Computed values

Compound; Space group; System; experiment; Functional; Remark; Result
C1 Li1; #71; +2% equibiaxial strain in (001), other strain components zero; -; HSE06@PBE; -; calculated Eg^dir 4.796 eV
AgBiCl4; -; sheet, +2% uniaxial strain along a shortest lattice vector; -; LDA; doubtful; direction-averaged hole mass mh (harmonic mean) 1.276 m_0
Si3 Ti1 V4; #140; (001)-plane biaxial strain: +1.2%; -; PBE; -; "strain energy Es 4.393 meV/atom; average in-plane normal stress (+ tensile, − compressive) 4.666 GPa"
TiWCr2C2; P4mm; -; -; PBE; -; electronic density of states near the Fermi level (within about 0.2 eV) 0.600 states/eV per atom
ordered In0.5Ga0.5FeO3; #164; opposite spins on successive (0001) layers; -; PBEsol; -; average volume per atom 10.5 Å^3/atom
ordered Hg0.25Cd0.75S0.5Se0.5; #156; +2% equibiaxial strain in (0001), other strain components zero; -; WC; doubtful: the gap is so narrow that the bands may be crossed or inverted; calculated energy gap 0.13 eV
Na2O; Pn-3m; -; Na2O (Fm-3m): volume = 14.25 Å³/atom (diffraction); vdW-DF-C09; -; average volume per atom 21.1 Å^3/atom
fluorite-type strontium difluoride; -; -; -; rev-vdW-DF2; doubtful; lowest optical phonon frequency at Γ (imaginary shown as negative) 205.0 cm^-1
Al1 Ge2 O6 Ta1; #123; at 5 GPa; -; PBEsol; -; ΔV/V -2.357 %
α-PbO2-type germanium(IV) oxide; #60; -; GeO2 (rutile, P42/mnm): highest zone-centre phonon = 870 cm⁻¹ (single crystal, nonpolarized backscattering Raman); r²SCAN+D3(BJ); without LO-TO splitting; ω_max(Γ) 829 cm^-1
Hf1 O6 Pb2 Sn1; #107; -; -; PBEsol; -; average electron effective mass 0.32 m_0
beta-YPS; #12; under +1.12% shear between [010] and [100]; -; r²SCAN; doubtful: it includes the strain energy of another functional's geometry; strain energy Es 0.272 meV/atom
Ir1 O6 Pb2 Sr1; #225; at 6 GPa; -; PBEsol; -; electronic density of states near the Fermi level (within about 0.2 eV) 0.538 states/eV per atom
ordered Sn0.1Ge0.7Si0.2; #160; (0001)-plane biaxial strain: -1%; -; PET-MAD-S 1.6 (machine-learned potential); -; average volume per atom 23.1 Å^3/atom
ordered Sn0.8Si0.2; #166; -; -; GFN1-xTB (tight binding); -; "isotropic shear modulus μ (Hill approximation) 7.00 GPa; Young's modulus (Voigt–Reuss–Hill average) 20.20 GPa; stiffness matrix element C11 69.73 GPa; stiffness matrix element C12 64.10 GPa; stiffness matrix element C13 43.01 GPa; stiffness matrix element C33 85.32 GPa"
defect chalcopyrite CdGa2Te4; I-4; -; a = 6.08, c = 11.7 Å (defect chalcopyrite, 298 K), density = 5.77 g/cm³ (defect chalcopyrite); PBEsol; -; "unit-cell parameter a 6.103 Å; lattice constant c 11.79 Å; density 5.763 g/cm^3; ⟨dNN⟩ 2.659 Å; shortest Cd–neighbor distance in the first coordination shell 2.811 Å; maximum first-shell bond length around cadmium 2.811 Å"
Nb1 O1 Se1; #65; -; -; SevenNet-0 (machine-learned potential); without LO-TO splitting; ω_max(Γ) 466 cm^-1
C1 Hf1 N3 Ti3; #160; (0001)-plane biaxial strain: -1%; -; PBE; -; average volume per atom 10.2 Å^3/atom
BaSrTi2O6; Pm; +3% uniaxial strain along [100]; -; PET-OMAD-S (machine-learned potential); -; "strain energy Es 2.429 meV/atom; stress along the uniaxial loading direction (positive for tension) 2.062 GPa"
Fe1 Ni1; #12; (001)-plane biaxial strain: +1.5%; unstrained Fe1 Ni1 (alloy, Fm-3m): ordered moment = 2.6 μB (for Fe, neutron diffuse scattering); LDA; -; "electronic density of states near the Fermi level (within about 0.2 eV) 0.848 states/eV per atom; average band velocity magnitude at EF 3.097 10⁵ m/s; degree of spin polarisation around EF -62.55 %; max. atomic spin moment ms 2.710 μ_B"
Zr10Al6O; P-31m; -2.4% biaxial strain in the (11-20) plane; -; PBE; doubtful; strain energy Es 13.73 meV/atom
ordered Sr0.5Ca0.5TaO3; #44; (001)-plane biaxial strain: -2.4%; -; LDA; -; calculated energy gap 0.00 eV
Ta6NbC7; Immm; +2% biaxial strain in the (010) plane; -; PBEsol; -; average volume per atom 11.3 Å^3/atom
Fe2 Pt3; #166; -1.5% equibiaxial strain in (0001), other strain components zero; -; LDA; -; magnetization M 0.93 μ_B/atom